Calculated properties

With MACE-MPA-0 (machine-learned potential), we obtain for CrSi (space group P213) a volume of 12.5 Å³ per atom. In experiments on it, the volume is 12.33 Å³/atom (diffraction).
With DFT (PBE), we obtain for CuPt-ordered InAlP2 (space group R3m) a volume of 23.5 Å³ per atom.
With SCAN, we obtain for lutetium orthoaluminate (space group No. 160) a volume of 11.3 Å³ per atom.
Calculations on Au2Mn2AsSb (space group P4mm) with DFT (PBEsol) yield a volume of 17.7 Å³ per atom.
With DFT (PBEsol), we obtain for Cu₆S₅Se (space group No. 156) a volume of 17.3 Å³ per atom.
With r2SCAN+D3(BJ), we obtain for Al₂Ge₄O₁₁ (space group No. 2) (+0.5% strain applied along the [010] axis) a volume of 13.5 Å³ per atom.
With PET-OMat-S (machine-learned potential), we obtain for Sn₂SiGe₃ (space group No. 44) ((001)-plane biaxial strain: +1%) a volume of 27.5 Å³ per atom.
With DFT (PBE), we obtain for RuFeP (space group No. 38) a volume of 12.5 Å³ per atom.
Calculations on bismuth orthotantalate (space group No. 115) with PET-OMAD-S (machine-learned potential) yield a volume of 12.1 Å³ per atom. As measured, BiTaO4 (Pnna) has a volume of 13.72 Å³/atom (diffraction).
Calculations on CuPt-ordered GaInAs₂ (+1% strain applied along the [0001] axis) with DFT (PBEsol) yield a volume of 25.7 Å³ per atom.
With TPSS, we obtain for indium(II) sulfide (space group No. 58) (remark: doubtful: it relaxed to a cell whose proportions differ from the given one's by over 8%) a volume of 23.8 Å³ per atom. Experimentally, it has a volume of 23.29 Å³/atom (diffraction).
Calculations on t-elemental selenium (pressure: 4.5 GPa) with PBE+D3(BJ) yield a volume of 21.7 Å³ per atom. Measurements on Se (P3121) at ambient pressure find a volume of 26.10 Å³/atom (diffraction).
With DFT (PBEsol), we obtain for gallium monoarsenide (pressure: 3 GPa) a volume of 21.8 Å³ per atom. As measured, GaAs (F-43m) at ambient pressure has a volume of 22.59 Å³/atom (diffraction).
Calculations on La₂SSe₂ (space group No. 187) with DFT-LDA yield a volume of 33.0 Å³ per atom.
With PET-OMat-S (machine-learned potential), we obtain for FeLi₂O₃ (space group No. 12) ((001)-plane biaxial strain: -1%) a volume of 8.8 Å³ per atom.
Calculations on Sn₃Co₃Si (space group No. 8) ((001)-plane biaxial strain: +2%) with PET-OMAD-S (machine-learned potential) yield a volume of 16.5 Å³ per atom.
With PET-OMat-S+D3(BJ) (machine-learned potential), we obtain for SbTaCl₈ (space group No. 65) a volume of 27.3 Å³ per atom.
With DFT-LDA, we obtain for AlCNi3 (space group Pm-3m) a volume of 10.1 Å³ per atom.
With DFT (PBE), we obtain for Mg2GeHgO4 (space group R3m) a volume of 14.3 Å³ per atom.
Calculations on trigonal tellurium (space group No. 152) with DFT-LDA yield a volume of 31.4 Å³ per atom. When it is measured, the volume is 33.94 Å³/atom (diffraction).
With DFT (PBEsol), we obtain for Cd2C (space group Fm-3m) a volume of 16.0 Å³ per atom.
Calculations on δ-tantalum(III) nitride with DFT (PBE) yield a volume of 10.8 Å³ per atom. As measured, TaN (P6/mmm) has a volume of 11.28 Å³/atom (diffraction).
With PET-OMAD-S (machine-learned potential), we obtain for Ni3Cu3In2 (space group R3m) (at 3 GPa) a volume of 12.8 Å³ per atom.
With EAM (force field), we obtain for Pt3Pd5 (space group Cmm2) (+1% biaxial strain in the (001) plane) a volume of 14.8 Å³ per atom.
Calculations on In₈Cu₂AuAg (space group No. 89) with PET-OMat-S (machine-learned potential) yield a volume of 21.8 Å³ per atom.
Calculations on L12-ordered Pt₃Cr with SevenNet-0 (machine-learned potential) yield a volume of 15.1 Å³ per atom. Measurements on it find a volume of 14.52 Å³/atom (diffraction).
Calculations on α-quartz silicon(IV) oxide (-3% strain applied along the [11̄00] axis) with Tersoff (force field) yield a volume of 13.6 Å³ per atom. Experimentally, unstrained SiO2 (P3221) has a volume of 12.55 Å³/atom (diffraction).
Calculations on WHfLi₂O₆ (space group No. 146) (+1.2% strain applied along the [0001] axis) with SevenNet-0 (machine-learned potential) yield a volume of 11.1 Å³ per atom.
With PBE+D3(BJ), we obtain for InBP2 (space group P-3m1) a volume of 17.5 Å³ per atom.
Calculations on LiLaBi2O7 (space group I-4m2) with DFT-LDA yield a volume of 14.5 Å³ per atom.
Calculations on Li2TaNbO6 (space group R3) (+1.6% uniaxial strain along [0001]) with PET-OMat-S+D3(BJ) (machine-learned potential) yield a volume of 10.7 Å³ per atom.
Calculations on AlPO4 (space group P21) (+1.5% biaxial strain in the (010) plane) with DFT-LDA yield a volume of 13.8 Å³ per atom. Measurements on unstrained AlPO4 (P3121) find a volume of 12.89 Å³/atom (diffraction).